Task: estimate the r²SCAN result for Mg3Co2O6 [C2/m] (no spin).
Answer: mean atomic volume 9.5 Å³ per atom

Q: What does r2SCAN+rVV10 give for BeCdSi2As4 [Pc]?
A: The mean atomic volume is 21.1 Å³ per atom.

Q: What does r²SCAN give for NiRhH2 [P4/nmm]?
A: The mean atomic volume is 7.3 Å³ per atom.

Task: estimate the optB86b-vdW result for 1T-titanium disulfide [P-3m1].
Answer: mean atomic volume 18.8 Å³ per atom
Experimentally, it has a volume of 18.96 Å³/atom (diffraction).

Task: estimate the LDA result for SrRuSi [P4/nmm].
Answer: mean atomic volume 21.6 Å³ per atom

Task: estimate the vdW-DF3-opt2 result for AgCd2NbF6 [R-3] (no spin).
Answer: mean atomic volume 15.6 Å³ per atom

Task: estimate the r2SCAN+rVV10 result for CsMo3Te3 [P63/m].
Answer: mean atomic volume 29.2 Å³ per atom

Task: estimate the rev-vdW-DF2 result for Cs2Au2Cl5 [Cmmm].
Answer: mean atomic volume 32.5 Å³ per atom

Q: What does HSE06 give for Mg2GeAs2 [Cm]?
A: The mean atomic volume is 22.3 Å³ per atom.

Task: estimate the HSE06 result for CsBa2Ta3O10 [P4/mmm].
Answer: mean atomic volume 15.7 Å³ per atom

Q: What does r2SCAN+rVV10 give for RbInBr3 [R-3]?
A: The mean atomic volume is 35.6 Å³ per atom.

Q: What does r²SCAN give for AcIrIn5 [P4/mmm]?
A: The mean atomic volume is 25.4 Å³ per atom.

Q: What does r²SCAN give for La2Th2O4Te3 [I4/mmm]?
A: The mean atomic volume is 22.3 Å³ per atom.

Task: estimate the r2SCAN+rVV10 result for Cs2S (cesium sulfide) [P63/mmc].
Answer: mean atomic volume 36.9 Å³ per atom
Measurements on Cs2S (Pnma) find a volume of 39.93 Å³/atom (diffraction).

Task: estimate the PBEsol result for K2BaMgPt [P4/nmm].
Answer: mean atomic volume 43.6 Å³ per atom

Q: What does r²SCAN give for BaGa6 [P4/mmm]?
A: The mean atomic volume is 22.2 Å³ per atom.

Task: estimate the r2SCAN+rVV10 result for K2Na3Mg2P2 [I4/mmm].
Answer: mean atomic volume 29.9 Å³ per atom

Task: estimate the r²SCAN result for C49 zirconium disilicide.
Answer: mean atomic volume 16.8 Å³ per atom
Experiment gives it a volume of 16.79 Å³/atom (diffraction).

Task: estimate the PBE result for InZrN2 [R-3m].
Answer: mean atomic volume 13.8 Å³ per atom

Q: What does r²SCAN give for SrLuTcH6 [F-43m]?
A: The mean atomic volume is 10.5 Å³ per atom.

Task: estimate the r²SCAN result for K2Zn(N3)4 [P-4].
Answer: mean atomic volume 21.8 Å³ per atom

Q: What does r²SCAN give for ZnCN2 (zinc cyanamide) [I-42d]?
A: The mean atomic volume is 13.1 Å³ per atom.
Experimentally, ZnCN2 (I-42d) has a volume of 13.16 Å³/atom (293 K, diffraction).

Q: What does r2SCAN+rVV10 give for CsBaP [P63/mmc]?
A: The mean atomic volume is 33.8 Å³ per atom.

Task: estimate the r²SCAN result for YbZn2Ga2 [I4/mmm].
Answer: mean atomic volume 18.2 Å³ per atom